Simulation summary

We ran optB88-vdW on a W-on-Cr substitution (W_Cr) in CrBaO₄ (I4₁/a) (1-in-10 replacement) and found that its calculated widest gap near the Fermi level is 2.857 eV and its calculated gap between filled and empty levels is 2.857 eV. When undoped CrBaO4 (Pnma) is measured, the band gap is 2.63 eV (powder, UV-visible diffuse reflectance).
We ran r2SCAN+rVV10 on FeSc₂Mg (P4/mmm) and found that its formation energy is -0.04 eV per atom.
When the (10-10) Pt₂V₃Nb₃ surface (R32) (thickness t = 6.1 Å) is calculated with r²SCAN, the work function is 4.04 eV.
When the (100) VCuK₂Se₄ surface (Fddd) (thickness t = 5.5 Å) is calculated with PBEsol, the electron affinity is 3.69 eV.
When the (101) AlCu₄Sc₅ surface (P4/mmm) (thickness t = 12.6 Å) is calculated with LDA (remark: doubtful), the density of states within about 0.2 eV of the Fermi level is 0.941 states/eV per atom.
We ran WC on a neutral Cs interstitial in CsPdO6I (P312) (27-atom cell, from the pure elements) (remark: doubtful) and found that its formation energy is -2.02 eV.
When the (100) La₂MgSiO₆ surface (I4/m) (thickness t = 8.0 Å) is calculated with optPBE-vdW, the electron affinity is 2.59 eV.
When AlAg₂ZnBa₄ (Pmm2) is calculated with PBEsol, the calculated band gap is 0.00 eV.
We ran HSE06 on BiInCuCo (Pmn2₁) and found that its density of states within about 0.4 eV of the Fermi level is 0.380 states/eV per atom.
We ran LDA on the (001) Ni₃Ru₄ surface (C2/m) (thickness t = 7.6 Å) (remark: doubtful: it includes the strain energy of another functional's geometry) and found that its surface energy is 3.28 J/m².
We ran r²SCAN on a neutral Ta antisite on the Al site (Ta_Al) (site 3 of 6) in ordered Ta₀.₂₅Nb₀.₇₅Al₃ (P2/m) (32-atom simulation cell) and found that its mean outward shift of the defect site's first shell of neighbours is 0.002 Å and its largest shift of a host atom is 0.062 Å.
We ran rev-vdW-DF2 on V₃C₂ (R-3c) (remark: doubtful: it includes the strain energy of another functional's geometry) and found that its formation energy is -0.54 eV per atom.
When a neutral In antisite on the Au site (In_Au) (4-fold site) in Al₄InAu₃Ca₂ (P-4m2) (30-atom simulation cell) is calculated with r²SCAN, the mean outward shift of the defect site's first shell of neighbours is 0.160 Å and the largest shift of a host atom is 0.169 Å.
We ran vdW-DF2 on a neutral missing As atom (v_As) (site 4 of 5) in GaIn₇As₇Sb (Cm) (supercell size: 32 atoms, reference: pure elements) (remark: doubtful: it includes the strain energy of another functional's geometry) and found that its formation energy is 1.12 eV.
We ran r²SCAN on the (010) Hg₂Rb₄O surface (C2/m) (thickness t = 10.6 Å) and found that its work function is 1.92 eV.
We ran TASK on a Cu-on-Mg substitution (Cu_Mg) in Al₂Mg₃Se₆ (R3) (1-in-9 replacement) and found that its net spin moment of the cell is 1.006 μB and its largest spin moment on one atom is 0.347 μB.
When the (100) RuMnLaP₂ surface (I-4m2) (thickness t = 10.0 Å) is calculated with PBEsol, the surface energy is 1.92 J/m².
We ran BLYP on a neutral Bi vacancy in Ti4SnBiN2 (P-6m2) (32-atom cell, from the pure elements) (remark: doubtful: it includes the strain energy of another functional's geometry) and found that its formation energy is -0.74 eV.
When Mo3MnAl2C2 (Cm) is calculated with PBEsol+DMFT, the largest lasting moment of a d shell in the paramagnet is 1.758 μB and the largest instantaneous moment of a d shell is 2.498 μB.
When a neutral missing Pt atom (v_Pt) (site 4 of 4) in AgPt₉Ta₂ (P4/mmm) (supercell size: 24 atoms, reference: pure elements) is calculated with HSE06 (remark: doubtful: it includes the strain energy of another functional's geometry), the formation energy is 1.94 eV.
We ran r²SCAN on a Fe-on-Ga substitution (Fe_Ga) in ordered In₀.₆₂₅Ga₀.₃₇₅As (P3m1) (1-in-6 replacement) and found that its lattice constant a is 8.383 Å, its lattice constant c is 6.894 Å, its mean distance from the doped site to its 4 nearest neighbours is 2.468 Å and its change in volume per atom is -0.168 %.
When the (101) surface of Ca4InSb (P4/mmm) (12.9 Å film) is calculated with r2SCAN+SOC, the calculated smallest direct gap is 0.175 eV.
When the (001) surface of Sc5TiIn6 (Immm) (19.9 Å film) is calculated with HSE06 (remark: doubtful: it includes the strain energy of another functional's geometry), the surface energy is 1.06 J/m².
We ran HSE06 on a Ti-on-W substitution (Ti_W) in Al₁₂W (Im-3) (1-in-4 replacement) and found that its density of states within about 0.4 eV of the Fermi level is 0.343 states/eV per atom.